Calculations on elpasolite Cs₂NaBiF₆ with DFT (PBE) yield a B_0 of 30 GPa.
Calculations on NiAl (nickel monoaluminide) (C2/m, monoclinic) (-1% biaxial strain in the (010) plane) with SCAN yield a computed band gap of 0.00 eV. Experimentally, unstrained NiAl (CsCl structure, Pm-3m) has a band gap of 0 eV (metallic, no gap).
Calculations on In₅GaN₆ (P3m1, trigonal) with DFT (PBEsol) yield a formation energy from the elements of -0.21 eV per atom.
With rVV10, we obtain for Sc₂Ge₂Te₅ (P-3m1, trigonal) (-2% biaxial strain in the (0001) plane) (remark: without LO-TO splitting) a highest optical phonon frequency at Γ of 238 cm-1.
With TPSS, we obtain for KYCu₂O₄ (Amm2, orthorhombic) (remark: doubtful) a magnetization M of 0.05 μB/atom.
With DFT (PBEsol), we obtain for NbAs2 (Pa-3) a mean atomic volume of 20.8 A^3/atom. Experimentally, NbAs2 (C2/m) has a volume of 18.01 Å³/atom (295 K, diffraction).
Calculations on VWO5 (I4mm) with DFT-LDA yield an average DOS within approximately ±0.2 eV of the Fermi level of 0.304 states/eV per atom.
Calculations on L12 Au₃Ni (at 4 GPa) with DFT (PBE) yield an average electron speed at the Fermi level of 4.627 10⁵ m/s.
With PET-OMat-S (machine-learned potential), we obtain for DyFePd₄ (P-6m2, hexagonal) a mean atomic volume of 17.7 A^3/atom.
Calculations on Cu₄ClI₃ (Cm, monoclinic) (at 0.5 GPa) with r2SCAN meta-GGA yield a computed band gap of 1.25 eV.
With PET-OMat-S (machine-learned potential), we obtain for Pt3NiSi4 (P21/m) (+2.4% shear strain between [100] and [010]) an elastic strain energy of 1.435 meV/atom and a shear stress of 1.323 GPa.
Calculations on Ge₈S₃Se₃Te₂ (Pm, monoclinic) with DFT-LDA yield a computed band gap of 0.31 eV.
With r2SCAN+rVV10, we obtain for InTe (indium(II) telluride) (P-6m2, hexagonal) (remark: without LO-TO splitting) a highest optical phonon frequency at Γ of 206 cm-1.
With r2SCAN meta-GGA, we obtain for YSc₂In₂N₅ (Imm2, orthorhombic) (+1% biaxial strain in the (001) plane) (remark: doubtful) a m_h* (harmonic average over directions) of 0.441 m₀.
With r2SCAN+D3(BJ), we obtain for beta-NaFeO2-type magnesium silicon nitride a computed band gap of 4.91 eV. When MgSiN2 (Pna21) is measured, the band gap is 5.6 eV (wurtzite-type superstructure, orthorhombic, powder, X-ray absorption and emission spectroscopy).
Calculations on YSc₄N₅ (C2/m, monoclinic) (+2% biaxial strain in the (001) plane, other dimensions held) with DFT-LDA yield a computed band gap of 0.00 eV.
With PET-OMat-S (machine-learned potential), we obtain for HfAuGa (P-6m2, hexagonal) a mean atomic volume of 18.2 A^3/atom.
With DFT (PBE), we obtain for NaCuO (I4/mmm, tetragonal) (-3.6% biaxial strain in the (001) plane) (remark: doubtful) a strain component in the direction normal to (001) of 2.095 %.
Calculations on In₂GaP₃ (P3m1, trigonal) with HSE06@PBE yield a computed band gap of 1.30 eV.
Calculations on Al₅P₃As₂ (R3m, rhombohedral) with DFT (PBE) yield a mean atomic volume of 21.9 A^3/atom.
Calculations on Na₂SeO₃ (disodium selenite) (P321, trigonal) (+1.5% biaxial strain in the (0001) plane) with DFT-LDA yield an electron effective mass of 1.14 m₀.
With AM05, we obtain for MoZrN2 (P4/mmm) a mean atomic volume of 10.8 A^3/atom.
With PET-OMat-S (machine-learned potential), we obtain for HfNb₂CN₂ (C2/c, monoclinic) a highest Γ-point phonon frequency of the simulation cell of 665.6 cm-1 and a total-energy difference E − E(ordered Immm) of -15.49 meV/atom.
Calculations on Nb₅C₂N₃ (R-3m, rhombohedral) (at 8 GPa) with LAK yield a computed band gap of 0.00 eV.
With PET-OMat-S (machine-learned potential), we obtain for MnFe2Co2Ni7 (Pmmm) an arithmetic mean of the Voigt and Reuss shear moduli of 89.47 GPa, an E_Hill of 229.3 GPa, a Poisson's ratio (Voigt–Reuss–Hill average) of 0.281, a longitudinal acoustic velocity (polycrystalline average) of 5.822 km/s, a polycrystalline shear wave velocity of 3.211 km/s and a θ_D from the mean sound velocity of 477.7 K.
With DFT (PBEsol), we obtain for CuAu-I ordered InGaAs2 (P-4m2) a mean atomic volume of 25.4 A^3/atom.
With CHGNet 0.3.0 (machine-learned potential), we obtain for Co₃O₄ (cobaltosic oxide) (Fd-3m, cubic) (+3% biaxial strain in the (001) plane) a mean atomic volume of 9.8 A^3/atom. In the lab, unstrained Co3O4 (Fd-3m) shows a volume of 9.43 Å³/atom (296 K, diffraction).
Calculations on CrMnB₈ (C2/m, monoclinic) with DFT (PBEsol) yield a magnetization M of 0.05 μB/atom.
With PET-OMAD-S (machine-learned potential), we obtain for In4AlAs5 (Cm) a B_0 of 55 GPa.
Calculations on Cd₄SeSTe₂ (P4/mmm, tetragonal) with DFT (PBEsol) (remark: doubtful) yield an average DOS within approximately ±0.2 eV of the Fermi level of 0.291 states/eV per atom.
Calculations on cubic perovskite barium metatitanate (-1.6% biaxial strain in the (001) plane) with DFT (PBE) yield a mass density of 6.039 g/cm^3, a mean nearest-neighbour (NN) spacing of 2.158 Å, a shortest O–neighbor distance in the first coordination shell of 1.982 Å, a maximum first-shell bond length around oxygen of 2.039 Å and a strain component in the direction normal to (001) of 1.223 %. Measurements on unstrained BaTiO3 (cubic, Pm-3m) find a density of 6.02 g/cm³.
Calculations on a two-dimensional crystal of GeSSe with DFT (PBE) (remark: doubtful) yield a VBM depth below vacuum of 6.06 eV.